First-principles data

1. CsLiMoO4 (Cm): HSE06@PBE calculated band-gap energy 5.77 eV [experimental value: CsLiMoO4 (F-43m): optical gap = 4.2 eV (single crystal, optical absorption edge)]
2. Dy2NdFe9Al6 (P6/mmm, No. 191): PBE heat of formation -0.26 eV per atom
3. SnGe (Imm2, No. 44), +1% biaxial strain in the (010) plane: PBE volume per atom 30.5 Å³/atom
4. NiAuIn2 (C2/m): PBE DOS within ~0.4 eV of E_F 0.409 states/eV per atom